{"compound": "CuHgF5", "space_group": "C2/m", "system": "Al-for-Hg substitution (Al(Hg)), 1 out of 4", "method": "SCAN0", "remark": "doubtful", "calculated largest spacing between adjacent energy levels near the Fermi level [eV]": 2.898}
{"compound": "Sr2SnO4 (distrontium stannate)", "space_group": "P42/ncm", "system": "Mo-for-Sn substitution (Mo(Sn)), 1 out of 4", "method": "SCAN0", "remark": "doubtful", "calculated largest spacing between adjacent energy levels near the Fermi level [eV]": 3.055, "expt.": "undoped Sr2SnO4 (Cmce): optical gap 4.6 eV (roughly, at an unstated temperature, by optical absorption)"}
{"compound": "Al5As3Sb2", "space_group": "R3m", "method": "DD-PBE0", "calculated largest spacing between adjacent energy levels near the Fermi level [eV]": 1.265, "calculated E_gap (HOMO-LUMO) [eV]": 1.265}
{"compound": "Hf5S8Se2", "system": "neutral Se-on-S antisite defect (Se(S)) (site 2 of 4) in a sheet, cell size N_atoms = 30", "method": "HSE12s", "calculated largest spacing between adjacent energy levels near the Fermi level [eV]": 1.821, "calculated E_gap (HOMO-LUMO) [eV]": 1.821}
{"compound": "CdHgSSe", "space_group": "Cm", "method": "HISS+SOC", "calculated largest spacing between adjacent energy levels near the Fermi level [eV]": 1.121, "calculated E_gap (HOMO-LUMO) [eV]": 1.121}
{"compound": "Cd4Hg2Se3Te3", "space_group": "P3m1", "method": "HSE06", "calculated largest spacing between adjacent energy levels near the Fermi level [eV]": 0.359, "calculated E_gap (HOMO-LUMO) [eV]": 0.359}
{"compound": "MnAt2", "space_group": "C2/m", "system": "neutral Mn-on-At antisite defect (Mn(At)), cell size N_atoms = 36", "method": "HSE06", "remark": "doubtful", "calculated largest spacing between adjacent energy levels near the Fermi level [eV]": 0.822}
{"compound": "HfS2", "system": "Ti substituting for Hf in a sheet, 6.25% Ti", "method": "vdW-DF2", "calculated largest spacing between adjacent energy levels near the Fermi level [eV]": 1.169, "calculated E_gap (HOMO-LUMO) [eV]": 1.169}
{"compound": "Ba2BiNbO6", "space_group": "I4/m", "system": "neutral Nb-on-Bi antisite defect (Nb(Bi)), cell size N_atoms = 40", "method": "optB86b-vdW", "remark": "doubtful: the moment doesn't fit the electron count, so bands are partly filled on this k-mesh", "calculated largest spacing between adjacent energy levels near the Fermi level [eV]": 1.526, "calculated E_gap (HOMO-LUMO) [eV]": 0.000, "expt.": "Ba2BiNbO6 (double perovskite, R-3): band gap 2.8 eV (film, 300 K, UV-vis-NIR absorption)"}
{"compound": "FrRb3Te2", "space_group": "P-4m2", "system": "P substituting for Te, 1 in 8", "method": "DD-PBE0", "calculated largest spacing between adjacent energy levels near the Fermi level [eV]": 2.472, "calculated E_gap (HOMO-LUMO) [eV]": 2.472, "total magnetic moment per cell [μB]": 1}
{"compound": "Pb6S3Se2Te", "space_group": "P-3m1", "system": "neutral vacant Se site (Va(Se)), cell size N_atoms = 36", "method": "PBEsol", "calculated largest spacing between adjacent energy levels near the Fermi level [eV]": 0.215, "calculated E_gap (HOMO-LUMO) [eV]": 0.215}
{"compound": "Sc3InAl4N8", "space_group": "Cm", "method": "DD-r²SCANH", "calculated largest spacing between adjacent energy levels near the Fermi level [eV]": 2.612, "calculated E_gap (HOMO-LUMO) [eV]": 2.612}